Computed values

With DFT (r2SCAN), we obtain for CaLa3Ir8 [R3m] (remark: metallic, and in good metals electrons carry most of the heat) a κ_e (Wiedemann–Franz, 300 K) of 5.3 W/m-K, a Pugh ratio (K/G) of 3.12, a longitudinal speed of sound of 4.23 km/s, a transverse sound velocity of 2.00 km/s, an average sound speed v_avg of 2.26 km/s, a Debye temperature (Θ_D) of 253 K and a minimum lattice contribution to the thermal conductivity of 0.65 W/m-K.

With DFT (r2SCAN), we obtain for PdIn2 [Fm-3m] (remark: metallic, and in good metals electrons carry most of the heat) a κ_e (Wiedemann–Franz, 300 K) of 120 W/m-K, a Pugh ratio (K/G) of 3.25, a longitudinal speed of sound of 3.86 km/s, a transverse sound velocity of 1.80 km/s, an average sound speed v_avg of 2.03 km/s, a Debye temperature (Θ_D) of 216 K and a minimum lattice contribution to the thermal conductivity of 0.53 W/m-K.

Calculations on Ta2NbGe6 [C222] with DFT (r2SCAN) (remark: metallic, and in good metals electrons carry most of the heat) yield a κ_e (Wiedemann–Franz, 300 K) of 15 W/m-K, a Pugh ratio (K/G) of 1.37, a longitudinal speed of sound of 5.57 km/s, a transverse sound velocity of 3.39 km/s, an average sound speed v_avg of 3.75 km/s, a Debye temperature (Θ_D) of 442 K and a minimum lattice contribution to the thermal conductivity of 1.1 W/m-K.

Calculations on ScV2Ga4 [I4/mmm] with DFT (r2SCAN) (remark: metallic, and in good metals electrons carry most of the heat) yield a κ_e (Wiedemann–Franz, 300 K) of 26 W/m-K, a Pugh ratio (K/G) of 1.33, a longitudinal speed of sound of 5.84 km/s, a transverse sound velocity of 3.58 km/s, an average sound speed v_avg of 3.95 km/s, a Debye temperature (Θ_D) of 470 K and a minimum lattice contribution to the thermal conductivity of 1.2 W/m-K.

Calculations on Ni3CdN [Pm-3m] with DFT (r2SCAN) (remark: metallic, and in good metals electrons carry most of the heat) yield a κ_e (Wiedemann–Franz, 300 K) of 18 W/m-K, a Pugh ratio (K/G) of 2.75, a longitudinal speed of sound of 5.78 km/s, a transverse sound velocity of 2.86 km/s, an average sound speed v_avg of 3.21 km/s, a Debye temperature (Θ_D) of 428 K and a minimum lattice contribution to the thermal conductivity of 1.3 W/m-K.

Calculations on IrAl6Si2 [P-62m] with DFT (r2SCAN) (remark: metallic, and in good metals electrons carry most of the heat) yield a κ_e (Wiedemann–Franz, 300 K) of 53 W/m-K, a Pugh ratio (K/G) of 1.65, a longitudinal speed of sound of 6.45 km/s, a transverse sound velocity of 3.74 km/s, an average sound speed v_avg of 4.15 km/s, a Debye temperature (Θ_D) of 490 K and a minimum lattice contribution to the thermal conductivity of 1.2 W/m-K.

With DFT (r2SCAN), we obtain for L12 MnPd3 [Pm-3m] (remark: metallic, and in good metals electrons carry most of the heat) a PBEsol Wiedemann-Franz electronic thermal conductivity κ_el at 300 K of 43 W/m-K, a Pugh ratio (K/G) of 2.87, a longitudinal speed of sound of 4.76 km/s, a transverse sound velocity of 2.32 km/s, an average sound speed v_avg of 2.61 km/s, a Debye temperature (Θ_D) of 316 K and a minimum lattice contribution to the thermal conductivity of 0.87 W/m-K.

Calculations on Y3RhAl3Sn2 [P-62m] with DFT (r2SCAN) (remark: metallic, and in good metals electrons carry most of the heat) yield a κ_e (Wiedemann–Franz, 300 K) of 21 W/m-K, a Pugh ratio (K/G) of 1.41, a longitudinal speed of sound of 5.36 km/s, a transverse sound velocity of 3.23 km/s, an average sound speed v_avg of 3.58 km/s, a Debye temperature (Θ_D) of 381 K and a minimum lattice contribution to the thermal conductivity of 0.84 W/m-K.

Calculations on Ba2SrZn [P4/mmm] with DFT (r2SCAN) (remark: metallic, and in good metals electrons carry most of the heat) yield a κ_e (Wiedemann–Franz, 300 K) of 14 W/m-K, a Pugh ratio (K/G) of 1.55, a longitudinal speed of sound of 2.68 km/s, a transverse sound velocity of 1.58 km/s, an average sound speed v_avg of 1.75 km/s, a Debye temperature (Θ_D) of 144 K and a minimum lattice contribution to the thermal conductivity of 0.25 W/m-K.

Calculations on SrPdAgSi2 [I-4m2] with DFT (r2SCAN) (remark: metallic, and in good metals electrons carry most of the heat) yield a κ_e (Wiedemann–Franz, 300 K) of 46 W/m-K, a Pugh ratio (K/G) of 2.01, a longitudinal speed of sound of 5.04 km/s, a transverse sound velocity of 2.75 km/s, an average sound speed v_avg of 3.07 km/s, a Debye temperature (Θ_D) of 341 K and a minimum lattice contribution to the thermal conductivity of 0.82 W/m-K.

Calculations on Lu4Ir7Ge6 [Im-3m] with DFT (r2SCAN) (remark: metallic, and in good metals electrons carry most of the heat) yield a κ_e (Wiedemann–Franz, 300 K) of 19 W/m-K, a Pugh ratio (K/G) of 1.67, a longitudinal speed of sound of 4.76 km/s, a transverse sound velocity of 2.74 km/s, an average sound speed v_avg of 3.05 km/s, a Debye temperature (Θ_D) of 355 K and a minimum lattice contribution to the thermal conductivity of 0.87 W/m-K.

Calculations on Ca3ZnAl3Ge2 [P-62m] with DFT (r2SCAN) (remark: metallic, and in good metals electrons carry most of the heat) yield a κ_e (Wiedemann–Franz, 300 K) of 13 W/m-K, a Pugh ratio (K/G) of 1.36, a longitudinal speed of sound of 5.78 km/s, a transverse sound velocity of 3.52 km/s, an average sound speed v_avg of 3.89 km/s, a Debye temperature (Θ_D) of 421 K and a minimum lattice contribution to the thermal conductivity of 0.94 W/m-K.

Calculations on HfPdPtZn [I-4m2] with DFT (r2SCAN) (remark: metallic, and in good metals electrons carry most of the heat) yield a κ_e (Wiedemann–Franz, 300 K) of 18 W/m-K, a Pugh ratio (K/G) of 3.20, a longitudinal speed of sound of 4.27 km/s, a transverse sound velocity of 2.01 km/s, an average sound speed v_avg of 2.26 km/s, a Debye temperature (Θ_D) of 268 K and a minimum lattice contribution to the thermal conductivity of 0.73 W/m-K.

Calculations on B2 ScRh with DFT (r2SCAN) (remark: metallic, and in good metals electrons carry most of the heat) yield a κ_e (Wiedemann–Franz, 300 K) of 200 W/m-K, a Pugh ratio (K/G) of 2.33, a longitudinal speed of sound of 5.66 km/s, a transverse sound velocity of 2.96 km/s, an average sound speed v_avg of 3.31 km/s, a Debye temperature (Θ_D) of 387 K and a minimum lattice contribution to the thermal conductivity of 0.99 W/m-K. Experimentally, it has a Debye temperature of 409 K (CsCl type, calorimetric, extrapolated to 0 K).

Calculations on ZrIr7 [Fm-3m] with DFT (r2SCAN) (remark: metallic, and in good metals electrons carry most of the heat) yield a κ_e (Wiedemann–Franz, 300 K) of 79 W/m-K, a Pugh ratio (K/G) of 1.61, a longitudinal speed of sound of 5.47 km/s, a transverse sound velocity of 3.19 km/s, an average sound speed v_avg of 3.53 km/s, a Debye temperature (Θ_D) of 428 K and a minimum lattice contribution to the thermal conductivity of 1.1 W/m-K.

With DFT (r2SCAN), we obtain for VSiAs [P4/nmm] (remark: metallic, and in good metals electrons carry most of the heat) a κ_e (Wiedemann–Franz, 300 K) of 26 W/m-K, a Pugh ratio (K/G) of 1.28, a longitudinal speed of sound of 7.34 km/s, a transverse sound velocity of 4.54 km/s, an average sound speed v_avg of 5.00 km/s, a Debye temperature (Θ_D) of 615 K and a minimum lattice contribution to the thermal conductivity of 1.6 W/m-K.

Calculations on TaIrAl [P-62m] with DFT (r2SCAN) (remark: metallic, and in good metals electrons carry most of the heat) yield a κ_e (Wiedemann–Franz, 300 K) of 10 W/m-K, a Pugh ratio (K/G) of 2.26, a longitudinal speed of sound of 5.12 km/s, a transverse sound velocity of 2.70 km/s, an average sound speed v_avg of 3.02 km/s, a Debye temperature (Θ_D) of 360 K and a minimum lattice contribution to the thermal conductivity of 0.94 W/m-K.

With DFT (r2SCAN), we obtain for CaPdPb [P-62m] (remark: metallic, and in good metals electrons carry most of the heat) a κ_e (Wiedemann–Franz, 300 K) of 18 W/m-K, a Pugh ratio (K/G) of 2.50, a longitudinal speed of sound of 3.43 km/s, a transverse sound velocity of 1.75 km/s, an average sound speed v_avg of 1.96 km/s, a Debye temperature (Θ_D) of 205 K and a minimum lattice contribution to the thermal conductivity of 0.47 W/m-K.

With DFT (r2SCAN), we obtain for Ba2SrMg [P4/mmm] (remark: metallic, and in good metals electrons carry most of the heat) a κ_e (Wiedemann–Franz, 300 K) of 12 W/m-K, a Pugh ratio (K/G) of 1.49, a longitudinal speed of sound of 2.75 km/s, a transverse sound velocity of 1.64 km/s, an average sound speed v_avg of 1.81 km/s, a Debye temperature (Θ_D) of 144 K and a minimum lattice contribution to the thermal conductivity of 0.24 W/m-K.

Calculations on Co3SnGe2 [P6/mmm] with DFT (r2SCAN) (remark: metallic, and in good metals electrons carry most of the heat) yield a κ_e (Wiedemann–Franz, 300 K) of 82 W/m-K, a Pugh ratio (K/G) of 1.69, a longitudinal speed of sound of 5.95 km/s, a transverse sound velocity of 3.42 km/s, an average sound speed v_avg of 3.80 km/s, a Debye temperature (Θ_D) of 466 K and a minimum lattice contribution to the thermal conductivity of 1.2 W/m-K.

With DFT (r2SCAN), we obtain for Nb2WSi6 [C222] (remark: metallic, and in good metals electrons carry most of the heat) a κ_e (Wiedemann–Franz, 300 K) of 17 W/m-K, a Pugh ratio (K/G) of 1.26, a longitudinal speed of sound of 7.65 km/s, a transverse sound velocity of 4.76 km/s, an average sound speed v_avg of 5.24 km/s, a Debye temperature (Θ_D) of 646 K and a minimum lattice contribution to the thermal conductivity of 1.6 W/m-K.

With DFT (r2SCAN), we obtain for ScZnGe [P63/mmc] (remark: metallic, and in good metals electrons carry most of the heat) a κ_e (Wiedemann–Franz, 300 K) of 23 W/m-K, a Pugh ratio (K/G) of 1.52, a longitudinal speed of sound of 5.41 km/s, a transverse sound velocity of 3.21 km/s, an average sound speed v_avg of 3.55 km/s, a Debye temperature (Θ_D) of 406 K and a minimum lattice contribution to the thermal conductivity of 0.97 W/m-K.

Calculations on YRh3C [Pm-3m] with DFT (r2SCAN) (remark: metallic, and in good metals electrons carry most of the heat) yield a κ_e (Wiedemann–Franz, 300 K) of 29 W/m-K, a Pugh ratio (K/G) of 2.59, a longitudinal speed of sound of 5.82 km/s, a transverse sound velocity of 2.94 km/s, an average sound speed v_avg of 3.30 km/s, a Debye temperature (Θ_D) of 404 K and a minimum lattice contribution to the thermal conductivity of 1.1 W/m-K.

With DFT (r2SCAN), we obtain for VW [Pm-3m] (remark: metallic, and in good metals electrons carry most of the heat) a κ_e (Wiedemann–Franz, 300 K) of 92 W/m-K, a Pugh ratio (K/G) of 4.30, a longitudinal speed of sound of 5.01 km/s, a transverse sound velocity of 2.11 km/s, an average sound speed v_avg of 2.39 km/s, a Debye temperature (Θ_D) of 292 K and a minimum lattice contribution to the thermal conductivity of 0.87 W/m-K.

Calculations on WRh [Pmma] with DFT (r2SCAN) (remark: metallic, and in good metals electrons carry most of the heat) yield a κ_e (Wiedemann–Franz, 300 K) of 56 W/m-K, a Pugh ratio (K/G) of 2.05, a longitudinal speed of sound of 5.64 km/s, a transverse sound velocity of 3.06 km/s, an average sound speed v_avg of 3.42 km/s, a Debye temperature (Θ_D) of 416 K and a minimum lattice contribution to the thermal conductivity of 1.1 W/m-K.

With DFT (r2SCAN), we obtain for BaNiZn2 [Cmcm] (remark: metallic, and in good metals electrons carry most of the heat) a κ_e (Wiedemann–Franz, 300 K) of 25 W/m-K, a Pugh ratio (K/G) of 2.04, a longitudinal speed of sound of 3.63 km/s, a transverse sound velocity of 1.98 km/s, an average sound speed v_avg of 2.21 km/s, a Debye temperature (Θ_D) of 236 K and a minimum lattice contribution to the thermal conductivity of 0.55 W/m-K.

With DFT (r2SCAN), we obtain for La2PdAl4Ge2 [I4/mmm] (remark: metallic, and in good metals electrons carry most of the heat) a κ_e (Wiedemann–Franz, 300 K) of 16 W/m-K, a Pugh ratio (K/G) of 1.51, a longitudinal speed of sound of 5.28 km/s, a transverse sound velocity of 3.13 km/s, an average sound speed v_avg of 3.47 km/s, a Debye temperature (Θ_D) of 374 K and a minimum lattice contribution to the thermal conductivity of 0.84 W/m-K.

With DFT (r2SCAN), we obtain for Zr6Si2P [P-62m] (remark: metallic, and in good metals electrons carry most of the heat) a κ_e (Wiedemann–Franz, 300 K) of 25 W/m-K, a Pugh ratio (K/G) of 1.68, a longitudinal speed of sound of 6.39 km/s, a transverse sound velocity of 3.68 km/s, an average sound speed v_avg of 4.09 km/s, a Debye temperature (Θ_D) of 453 K and a minimum lattice contribution to the thermal conductivity of 1.1 W/m-K.

With DFT (r2SCAN), we obtain for ScMgPt [Cmcm] (remark: metallic, and in good metals electrons carry most of the heat) a κ_e (Wiedemann–Franz, 300 K) of 34 W/m-K, a Pugh ratio (K/G) of 2.55, a longitudinal speed of sound of 4.52 km/s, a transverse sound velocity of 2.29 km/s, an average sound speed v_avg of 2.57 km/s, a Debye temperature (Θ_D) of 289 K and a minimum lattice contribution to the thermal conductivity of 0.72 W/m-K.

Calculations on TaW7 [Im-3m] with DFT (r2SCAN) (remark: metallic, and in good metals electrons carry most of the heat) yield a κ_e (Wiedemann–Franz, 300 K) of 170 W/m-K, a Pugh ratio (K/G) of 2.14, a longitudinal speed of sound of 5.15 km/s, a transverse sound velocity of 2.76 km/s, an average sound speed v_avg of 3.08 km/s, a Debye temperature (Θ_D) of 364 K and a minimum lattice contribution to the thermal conductivity of 0.93 W/m-K.

Calculations on molybdenum phosphide [Pnma] with DFT (r2SCAN) (remark: metallic, and in good metals electrons carry most of the heat) yield a κ_e (Wiedemann–Franz, 300 K) of 17 W/m-K, a Pugh ratio (K/G) of 1.69, a longitudinal speed of sound of 7.07 km/s, a transverse sound velocity of 4.07 km/s, an average sound speed v_avg of 4.52 km/s, a Debye temperature (Θ_D) of 551 K and a minimum lattice contribution to the thermal conductivity of 1.4 W/m-K. When MoP (hexagonal WC-type, P-6m2) is measured, the Debye temperature is 573 K (single crystal, calorimetric, specific heat).

Calculations on PrNiGa2 [Cmmm] with DFT (r2SCAN) (remark: metallic, and in good metals electrons carry most of the heat) yield a κ_e (Wiedemann–Franz, 300 K) of 19 W/m-K, a Pugh ratio (K/G) of 1.79, a longitudinal speed of sound of 4.77 km/s, a transverse sound velocity of 2.70 km/s, an average sound speed v_avg of 3.00 km/s, a Debye temperature (Θ_D) of 334 K and a minimum lattice contribution to the thermal conductivity of 0.79 W/m-K.